r²SCAN run on ThGeO [P4/nmm] finished: ΔHf = -2.24 eV/atom
r²SCAN run on CuPb2Sn [I4/mcm] finished: shear elastic modulus = 14 GPa, Young modulus = 39 GPa
r²SCAN+rVV10 run on CsTh₂AsP₂ [P3̄m1] finished: calculated bandgap energy = 1.17 eV
PBE0 run on Na₇EuBe₈SiO₄(AsO₄)₇ [C2] (remark: the magnetic order is undecided) finished: magnetic moment per atom = 0.12 Bohr magnetons per atom
HSE06 with spin-orbit coupling where it matters, over all directions run on SiO(SO4) [P212121] finished: average electron effective mass = 0.52 m₀
r²SCAN run on TiW₄C₅ [R3̄m], (101̄7) face finished: surface energy σ = 3.51 J/m²
r²SCAN+D4 run on BiO(IO₃) [Pca2₁] finished: average volume per atom = 14.8 Å³/atom; vs experiment: volume = 14.96 Å³/atom (296 K, diffraction)
r²SCAN run on BaSr(O₂)₂ [C2/m], (001) face finished: surface energy σ = 0.50 J/m²
r²SCAN+rVV10 run on K₃SbS₄ [Cmc2₁] finished: ΔHf = -1.08 eV/atom
r²SCAN+rVV10 run on Rb₁₅LiAg₈Tb₈Cl₄₈ [R3m], no spin finished: ρ_calc = 3.60 g/cm³
r²SCAN run on PrIrH₆ [R3̄m] finished: incompressibility = 78 GPa
band alignment in G0W0 (on r²SCAN's bands) run on GaN [P4/nmm], (001) face (remark: a learned potential puts a cut that couldn't be used 0.05 J/m² lower; the crystal distorts in a learned potential) finished: ionization energy (G0W0) = 7.08 eV, E_vac − E_CBM (G0W0, most stable face) = 4.83 eV; vs experiment: GaN (P63mc): ionisation energy = 7.5 eV (p-type; sum of electron affinity and band gap), electron affinity = 4.1 eV (n-type)
r²SCAN run on Be5Ge2Si3N10 [Pna21], (110) surface finished: VBM depth below vacuum = 5.22 eV
G₀W₀@r²SCAN run on ZnAl₂TiN₄ [Pc], start: r²SCAN finished: minimum direct G0W0 band gap (r2SCAN starting point) = 5.01 eV, difference between the direct and fundamental band gaps (G0W0 from r2SCAN) = 0.31 eV
r²SCAN+rVV10 run on LiAsO₃ [Pnna] finished: magnetic moment per atom = 0.00 Bohr magnetons per atom
RPBE run on TaNi4Al3 [R-3m], (01-18) surface, slab: large finished: Cl adsorption energy (RPBE) = -1.77 eV, *OH adsorption energy ΔE from RPBE = -1.40 eV, RPBE ΔΔE_ads (Cl − OH) = -0.38 eV